First-principles data

| compound | space group | theory | remark | result | expt. |
|---|---|---|---|---|---|
| orthorhombic SrKI3 | #62 | HSE06 hybrid DFT | - | theoretical energy gap 5.01 eV | - |
| Ca2Sn | P63/mmc | r2SCAN meta-GGA | - | calculated density 3.67 g/cm3; formation energy ΔEcp relative to the most competing phases 18 meV/atom; atomization energy per atom 3.22 eV per atom; density of states at the Fermi level 0.09 per eV per atom | Ca2Sn (Pnma): density 3.47 g/cm³ (single crystal, 273 K) |
| perovskite MgKF3 | - | r2SCAN meta-GGA | - | cell volume per atom 12.6 Å^3/atom | volume 12.70 Å³/atom (diffraction) |
| Sc6ZrGe | P-6m2 | r2SCAN meta-GGA | - | calculated density 3.96 g/cm3; formation energy ΔEcp relative to the most competing phases 192 meV/atom; atomization energy per atom 4.33 eV per atom; density of states at the Fermi level 0.99 per eV per atom | - |
| tetragonal FeAgLi2O4 | #119 | r2SCAN+U | - | magnetization M 0.00 Bohr magnetons per atom | - |
| CsCd4As3 | P4/mmm | r2SCAN+rVV10 | - | cell volume per atom 27.3 Å^3/atom | volume 27.29 Å³/atom (200 K, diffraction) |
| monoclinic AlBaF5 | #4 | r2SCAN meta-GGA | - | magnetization M 0.00 Bohr magnetons per atom | - |
| orthorhombic VNbGdN4 | #38 | r2SCAN meta-GGA | - | cell volume per atom 11.1 Å^3/atom | - |
| rhombohedral MgSrLi2F6 | #146 | HSE06 hybrid DFT | - | theoretical direct band gap 9.50 eV; calculated density 3.38 g/cm3; formation energy ΔEcp relative to the most competing phases 79 meV/atom | - |
| tetragonal LaSb | #123 | r2SCAN+rVV10 | - | theoretical energy gap 0.00 eV | LaSb (NaCl type, Fm-3m): band gap 0 eV (a metal, no gap) |
| orthorhombic MnHfH3 | #63 | r2SCAN meta-GGA | - | maximum local magnetic moment 0.78 μB; magnetization 0.00 T; Fermi-level spin polarization magnitude 0.0 %; ferromagnetic stabilization energy relative to the lowest competing magnetic order -7 meV per magnetic atom | - |
| trigonal NiO2H | #164 | r2SCAN+U | - | calculated density 4.48 g/cm3; formation energy ΔEcp relative to the most competing phases 26 meV/atom; density of states at the Fermi level 0.29 per eV per atom | NiO2H (β): density 4.62 g/cm³ (powder, X-ray diffraction) |
| tetragonal HgB2S4 | #82 | r2SCAN+rVV10 | - | magnetization M 0.00 Bohr magnetons per atom | - |
| Mn6PdAu2 | Immm | r2SCAN meta-GGA | - | theoretical energy gap 0.00 eV | - |
| orthorhombic Ni6Zr5Mg4 | #38 | r2SCAN meta-GGA | - | theoretical energy gap 0.00 eV | - |
| CaTiMoO5 | Pmn21 | r2SCAN meta-GGA | - | calculated density 4.16 g/cm3; formation energy ΔEcp relative to the most competing phases 183 meV/atom; atomization energy per atom 6.09 eV per atom | - |
| orthorhombic PdMgRbF5 | #74 | r2SCAN+rVV10 | - | calculated density 4.37 g/cm3; formation energy ΔEcp relative to the most competing phases 23 meV/atom; atomization energy per atom 4.23 eV per atom | - |
| RbRh2O4 | P2/m | r2SCAN meta-GGA | the magnetic order is undecided | maximum local magnetic moment 0.19 μB; magnetization 0.00 T; Fermi-level spin polarization magnitude 0.0 %; ferromagnetic stabilization energy relative to the lowest competing magnetic order -1 meV per magnetic atom | - |
| orthorhombic NiTiAs | #62 | r2SCAN meta-GGA | - | modulus of rigidity 72 GPa; modulus of elasticity 190 GPa | - |
| monoclinic TiAc2SeS4 | #4 | HSE06 hybrid DFT | - | theoretical energy gap 0.88 eV | - |
| orthorhombic SnIF | #62 | r2SCAN+rVV10 | - | calculated density 5.50 g/cm3; formation energy ΔEcp relative to the most competing phases 31 meV/atom; atomization energy per atom 3.40 eV per atom | - |
| cubic TlRbSe | #215 | r2SCAN+rVV10 | - | bulk modulus B 22 GPa | - |
| RhIr3Ge2Si2 | Pm | r2SCAN meta-GGA | - | calculated density 12.39 g/cm3; formation energy ΔEcp relative to the most competing phases 20 meV/atom; atomization energy per atom 6.07 eV per atom; density of states at the Fermi level 0.45 per eV per atom | - |
| cubic PaCsS3 | #221 | r2SCAN+rVV10 | - | E_f -1.85 eV per atom | - |
| elpasolite ScKRb2F6 | #225 | HSE06 hybrid DFT | - | theoretical energy gap 8.79 eV | - |
| orthorhombic Au2LiCl3 | #20 | an optimally tuned hybrid with spin-orbit coupling | - | theoretical energy gap 4.63 eV | - |
| tetragonal Lu2O7Se2 | #138 | HSE06 hybrid DFT | - | magnetization M 0.00 Bohr magnetons per atom | - |
| orthorhombic TaHfLuO6 | #29 | r2SCAN meta-GGA | - | E_f -3.57 eV per atom | - |
| rhombohedral TaInF6 | #148 | r2SCAN+U | - | E_f -3.13 eV per atom | - |
| monoclinic Pb2Mn3H2P4O16 | #14 | r2SCAN meta-GGA | - | magnetization M 0.00 Bohr magnetons per atom | - |
| monoclinic Cu2GeSe3 | #8 | r2SCAN meta-GGA | - | calculated density 5.55 g/cm3; formation energy ΔEcp relative to the most competing phases 77 meV/atom; atomization energy per atom 3.44 eV per atom; density of states at the Fermi level 0.34 per eV per atom | Cu2GeSe3 (tetragonal): density 5.57 g/cm³ (directly measured) |
| monoclinic Er2CaSe4 | #10 | r2SCAN+rVV10 | - | cell volume per atom 27.4 Å^3/atom | - |